According to PBE+D3(BJ), orthorhombic MoVS3Te in Pmn21 has a formation enthalpy of -0.80 eV atom⁻¹.
At the DFT-PBEsol level, tetragonal NaYCdN2 in P-4m2 shows a formation enthalpy of -0.35 eV atom⁻¹.
At the DFT-PBE level, B12PbSn in P4/mmm (at 3 GPa) (remark: doubtful) shows an electron effective mass of 0.27 m₀.
According to SevenNet-l3i5 (machine-learned potential), Sn2CO6 in C222 has a lowest optical-branch frequency at the BZ center (negative for an imaginary mode) of -154.5 cm^-1.
According to DFT-r2SCAN, monoclinic SnSiGe2 in Pm (biaxial ε∥ = +0.75%, (100) plane) has a longest Sn–neighbour distance in the first coordination sphere of 2.659 Å and a lattice strain perpendicular to the (100) planes of -0.398 %.
According to DFT (LDA), rhombohedral GeBi2P2I2 in R-3m has a computed direct gap Eg,dir of 0.147 eV.
According to LDA+U, Pb2ScVO6 in Amm2 (on the lattice of Pb2ScNbO6) has a direction-averaged hole mass mh (harmonic mean) of 0.579 m₀.
At the DFT-r2SCAN level, orthorhombic palladium monosilicide shows a density of states within about 0.2 eV of the Fermi energy of 0.233 states/eV per atom.
According to DFT-PBEsol, MnFeCo2Ni4 in C2/m has a lattice parameter a of 8.540 Å, a b-axis lattice constant of 4.923 Å, a unit cell dimension c of 4.952 Å, a volumetric mass density of 9.061 g cm⁻³, an avg. NN distance rNN of 2.462 Å and a cell angle beta (conventional cell) of 125.3 degrees.
At the DFT (LDA) level, rhombohedral Zr2CN in R-3m (under uniaxial strain of -1.5% in the [11-20] direction) shows a density of states within about 0.2 eV of the Fermi energy of 0.251 states/eV per atom and an average vF of 8.250 10⁵ m/s.
At the SevenNet-0+D3(BJ) (machine-learned potential) level, beta-Si3N4 in P63/m (-2% biaxial strain in the (10-10) plane) shows an energy relative to the unstrained structure of 12.02 meV/atom and a half-trace of the in-plane stress tensor (compression negative) of -9.366 GPa.
At the DFT-PBEsol level, trigonal ZrSiC2 in P3m1 (P3m1 configuration, 12% heteroatomic pairs) shows a formation enthalpy of -0.07 eV atom⁻¹.
At the DFT-PBEsol level, cubic Cd3ZnS4 in P-43m shows a ν_VRH of 0.357, a polycrystalline P-wave velocity of 4.430 km s⁻¹, a transverse sound velocity vt of the polycrystalline aggregate of 2.089 km s⁻¹ and a θD from the mean sound velocity of 245.1 K.
At the PBE0@PBE level, orthorhombic Ge3SiO8 in Immm (under uniaxial strain of -3.6% in the [100] direction) shows a computed energy band gap of 4.95 eV.
According to r²SCAN+rVV10, trigonal Co2Au3In3 in P3m1 has a net spin moment of 0.42 μB per atom.
According to revPBE, SnSi2Ge3 in C2221 has a mean atomic volume of 24.9 A^3/atom.
According to DFT-PBE, NdFe4B4 in P42/n has a formation enthalpy of -0.44 eV atom⁻¹.
At the SevenNet-0 (machine-learned potential) level, monoclinic WGeSi in Cm shows a mean atomic volume of 14.6 A^3/atom.
According to DFT-PBE, PdAg3Au2Sn2 in Pm has a density of states within about 0.2 eV of the Fermi energy of 0.300 states/eV per atom.
According to DFT-PBE, cubic TiSiO4 (titanium orthosilicate) in F-43m has a formation enthalpy of -2.92 eV atom⁻¹.
At the DFT-PBE level, cubic ZrO2 in Fm-3m (at 2.5 GPa) shows a static dielectric constant ε0 of 44.4. As measured, ZrO2 (cubic, Fm-3m) at ambient pressure has a static permittivity of 27.2.
According to PET-OMAD-S (machine-learned potential), monoclinic Ta2Nb2TiC5 in Cm (biaxial ε∥ = -1.2%, (010) plane) has an energy relative to the unstrained structure of 5.141 meV/atom and a half-trace of the in-plane stress tensor (compression negative) of -6.434 GPa.
According to PBE+D3(BJ), trigonal Tl4Ga4S3Se5 in P3m1 (biaxial ε∥ = -2%, (0001) plane) has a direction-averaged hole mass mh (harmonic mean) of 0.527 m₀, an energy relative to the unstrained structure of 6.101 meV/atom and a half-trace of the in-plane stress tensor (compression negative) of -1.856 GPa.
At the DFT (LDA) level, rhombohedral LaIr3 in R-3m (at a pressure of 8 GPa) shows a computed energy band gap of 0.00 eV. In the lab, LaIr3 (R-3m) at ambient pressure shows a band gap of 0 eV (a metal, no gap).